DFT results

Within DFT (r2SCAN), Zr6PbBi (F4132) is found to have a calculated energy band gap of 0.0 eV.

Within DFT (r2SCAN), tetragonal Ba4C2CuNaO10 (I-42m, no. 121) is found to have a cell volume per atom of 15 A^3/atom.

Within DFT (r2SCAN), orthorhombic ordered Hf0.5Ti1.5As (Pmn21, no. 31) is found to have a crystallographic density Dx of 7.85 g/cm³, an energy relative to competing phases of 8 meV/atom, an energy of cohesion of 5.32 eV per atom and a DOS(EF) of 0.67 per eV per atom.

Within DFT-PBE, tetragonal Os5Ta2Ti (P4/mmm, no. 123) is found to have a calculated energy band gap of 0.0 eV.

rhombohedral O6Ra2WZn (R-3m, no. 166) was studied in DFT (r2SCAN), where its cell volume per atom equals 15 A^3/atom.

Within DFT (r2SCAN), half-Heusler AsCoHf is found to have a crystallographic density Dx of 10.81 g/cm³, an energy relative to competing phases of -50 meV/atom and an energy of cohesion of 5.47 eV per atom.

Within DD-r2SCANH, Li2BeF4 (I-42d) is found to have a smallest vertical gap relative to the band gap Eg, both from DD-r2SCANH of 0.00 eV.

Within DD-r2SCANH, LiAlSiO4 (Pc) is found to have a smallest vertical gap relative to the band gap Eg, both from DD-r2SCANH of 0.10 eV.

rhombohedral I9Rb3W2 (R3m, no. 160) was studied in r2SCAN+rVV10, where its magnetization M equals 0.0 μB per atom.

Within DFT (r2SCAN), tetragonal Co2FeGa5 (P42/m, no. 84) is found to have a cell volume per atom of 15 A^3/atom.

Within DFT-PBE, tetragonal Al2Li4Os5Ta5 (I-42m, no. 121) is found to have a magnetization M of 0.0 μB per atom.

tetragonal B2Mg2NiRh5 (P4/mbm, no. 127) was studied in DFT (r2SCAN), where its largest local moment equals 1.01 Bohr magnetons, its μ0M equals 0.14 T, its magnitude of the spin polarisation P at the Fermi energy equals 9 % and its FM stabilisation energy against the most favourable competing order equals 14 meV per magnetic atom.

ilmenite sodium metaantimonate was studied in hybrid DFT (HSE06), where its cell volume per atom equals 13 A^3/atom. Measurements on it find a volume of 12.92 Å³/atom (diffraction).

Within r2SCAN+U, orthorhombic Fe3Li5O8 (Cmm2, no. 35) is found to have a ΔEf of -1.8 eV per atom.

monoclinic CaO3V (C2/c, no. 15) was studied in DFT (r2SCAN), where its calculated direct band gap equals 0.92 eV.

Within a fit to the RPA's screening (on r2SCAN's bands), K3As7 (P1) is found to have a range-separation parameter of 1.10 Å⁻¹.